Calculated properties

Formula	Symmetry	System	Functional	Remark	Result	measured
Mo8Hf3MnO32	#166	-	r2SCAN+U	the magnetic order is undecided	magnetic moment per atom 0.07 μ_B/atom	-
InMg4PSe4	#26	-	r2SCAN+rVV10	-	D_calc 3.58 g/cm^3; E_compound − E_competing phases 22 meV per atom; cohesive energy 3.65 eV per atom	-
ReSnCl6	#147	(0001) surface plane	r2SCAN+rVV10	-	surface formation energy 0.08 J/m²	-
V2O5	#8	-	r2SCAN+rVV10	-	E_form -2.46 eV per atom	V2O5 (Pmmn): formation enthalpy -1551 kJ/mol (powder, 298 K, standard enthalpy quoted from the CRC Handbook)
Mo4HfC5	#87	-	r²SCAN	-	E_form -0.12 eV per atom	-
Ge5OSe4	#147	-	r2SCAN+rVV10	-	E_form -0.43 eV per atom	-
TiP2S6	#43	-	r²SCAN	-	compression modulus 14 GPa	-
VAuSe2	#11	-	r2SCAN+rVV10	-	average volume per atom 21.4 A^3/atom	-